At the DFT (PBEsol) level, Li₂CaSiO₄ (lithium calcium silicate) [I4̄2m] (at p = 7.5 GPa) shows an electron band mass of 0.51 m₀.

According to PET-OMAD-S (machine-learned potential), ordered Ta₀.₅Nb₀.₅Bi [Pc] (remark: without LO-TO splitting) has a highest Γ-point phonon frequency of 219 cm^-1.

At the DFT (PBEsol) level, MgCd3Zn2S6 [P3m1] shows an elastic modulus C13 of 45.99 GPa, an elastic modulus C33 of 116.3 GPa, an elastic modulus C44 of 17.26 GPa, a Hill-averaged Poisson ratio of 0.356, a longitudinal wave velocity of the polycrystalline aggregate of 4.692 km/s and an isotropic aggregate V_S of 2.221 km/s.

According to DFT (PBE), Ni₃Pd₂ [C2/m] (antiferromagnetic order between adjacent (010) planes) has a maximum atom-resolved spin moment of 0.426 μ_B and a total energy minus that of the run with ferromagnetic starting moments of 79.23 meV per Ni atom.

At the r2SCAN meta-GGA level, Cd₄Pt₃ [C2/m] shows a DOS(E_F) of 0.387 states/eV per atom.

According to DFT (PBE), NiTi₂Zr₃Sb₃ [P6₃/mcm] has a maximum atom-resolved spin moment of 0.000 μ_B.

According to r2SCAN meta-GGA, beta-tridymite silica has a volume per atom of 16.9 Å³ per atom. Experimentally, it has a volume of 15.23 Å³/atom (diffraction).

According to DFT (PBE), Sn₃TiSe₈ [P3̄m1] has a computed band gap of 0.00 eV.

According to DFT (PBE), a sheet of SnPtSe4 (+2.4% uniaxial strain in its plane, at right angles to a shortest lattice vector, other dimensions held) (remark: without LO-TO splitting) has a highest Γ-point phonon frequency of 224 cm^-1.

According to r2SCAN meta-GGA, CuMgO₂ [P6̄m2] (remark: doubtful: it includes the strain energy of another functional's geometry) has a formation enthalpy of -1.80 eV per atom.

At the r2SCAN meta-GGA level, MgSiAs2O8 [Amm2] (-2% uniaxial strain along [010]) shows an a-axis length of 5.813 Å, a unit cell dimension b of 6.267 Å, a unit cell dimension c of 7.283 Å, a volumetric mass density of 4.134 g/cc, a mean NN distance of 1.709 Å and a shortest Si–neighbor distance in the first coordination shell of 1.786 Å.

According to DFT (PBEsol), AlNaCs₂Cl₆ [Fm3̄m] ((001) biaxial strain, ε = -2%) has a volumetric mass density of 3.391 g/cc, a mean NN distance of 2.605 Å, a shortest Cl–neighbor distance in the first coordination shell of 2.315 Å, a first-shell Cl bond distance (max.) of 2.348 Å and a strain along the (001) plane normal of 1.329 %.

According to r2SCAN meta-GGA, Al₅Nb [P6₃22] (remark: doubtful: it includes the strain energy of another functional's geometry) has a formation enthalpy of -0.24 eV per atom.

According to PET-OMAD-S (machine-learned potential), Ta₂ZrC₃ [P3̄m1] (uniaxial strain ε = +1.6% along [0001]) (remark: without LO-TO splitting) has a highest Γ-point phonon frequency of 665 cm^-1.

At the GFN1-xTB (tight binding) level, ordered AlAs₀.₅P₀.₅ [R3m] (under biaxial strain of +1.5% in the (112̄0) plane, other dimensions fixed) shows an E_strained − E_unstrained of 4.722 meV per atom and an average in-plane stress (tensile positive) of 2.255 GPa.

At the PBE+D3(BJ) level, InSbNP [P3m1] (under biaxial strain of +2% in the (0001) plane, other dimensions fixed) shows a mean NN distance of 2.365 Å, a shortest P–neighbor distance in the first coordination shell of 2.582 Å and a first-shell P bond distance (max.) of 2.582 Å.

According to vdW-DF-cx, MgSnS₂ [P4mm] has a formation enthalpy of -0.83 eV per atom.

At the PBE+U level, Cs6TiCrO7 [Pc] shows a volume per atom of 24.8 Å³ per atom.

According to revPBE+D3(BJ), ordered CdS₀.₅Se₀.₅ [Cm] (Cm ordering, 56% unlike pairs) has a formation enthalpy of -0.60 eV per atom.

According to DFT (PBE), NbTiSr₂O₆ [P4/mmm] ((001) biaxial strain, ε = -3%) has a strain along the (001) plane normal of 1.881 %.

At the PET-OMat-S (machine-learned potential) level, ordered Hf₀.₅Zr₀.₅Si₂ [F222] shows an incompressibility of 123 GPa.

At the rigid-ion Morse (force field) level, Mg2ZnO3 [P-3m1] (-1% uniaxial strain along [0001]) shows an E_strained − E_unstrained of 0.804 meV per atom and a tension-positive uniaxial stress of -2.735 GPa.

According to DFT (PBEsol), KNbO3 [Pm-3m] has a G_H of 120.4 GPa, a Hill-averaged Young's modulus of 298.4 GPa, an elastic modulus C11 of 418.4 GPa, an elastic modulus C12 of 77.01 GPa and an elastic modulus C44 of 95.02 GPa. Measurements on KNbO3 (Pm-3m) find a C11 of 255 GPa (cubic perovskite), a C12 of 80 GPa (cubic, high-temperature cubic phase) and a C44 of 90 GPa (cubic, high-temperature cubic phase).

At the DFT (PBEsol) level, H₂TeO₃ [P1] (at p = 10 GPa) shows a first-shell H bond distance (max.) of 1.025 Å and a volume change of -21.49 %.

At the DFT (PBEsol) level, Te2MoO9 [P4/mmm] (on the lattice of W2MoO9) shows a computed band gap of 0.00 eV.

According to PBE+D3(BJ), ordered MoSe₀.₂₅Te₁.₇₅ [Pm] (uniaxial strain ε = +1% along [100]) has a density of electronic states g(E) within roughly 0.4 eV on either side of the Fermi level of 0.380 states/eV per atom, an E_strained − E_unstrained of 0.808 meV per atom and a tension-positive uniaxial stress of 1.167 GPa.

At the PBE0@PBE level, ordered LiTa₀.₅Nb₀.₅O₃ [R3̄] shows a computed band gap of 5.40 eV.

At the DFT (PBEsol) level, ordered In₀.₅Ga₀.₅As₀.₇₅Sb₀.₂₅ [R3m] (uniaxial strain ε = -0.75% along [0001]) shows an a-axis length of 4.234 Å, a unit cell dimension c of 41.43 Å, a volumetric mass density of 5.542 g/cc, a mean NN distance of 2.537 Å, a shortest As–neighbor distance in the first coordination shell of 2.452 Å and a first-shell As bond distance (max.) of 2.606 Å.

At the DFT (PBE) level, Ti₈LiO₁₃ [R3̄] (at p = 2 GPa) shows a computed band gap of 0.00 eV.

According to DFT (PBE), Sn₂ZrSiO₈ [C2/m] has a computed band gap of 2.15 eV.

According to r2SCAN meta-GGA, GeS (germanium monosulfide) [Pnma] (lattice parameters set to GeSe values) has an electron band mass of 0.34 m₀.

According to DFT (PBEsol), antiperovskite InSc₃N ((001) biaxial strain, ε = -1.5%) has a volume per atom of 16.8 Å³ per atom. Experiment gives unstrained InSc3N (Pm-3m) a volume of 17.60 Å³/atom (diffraction).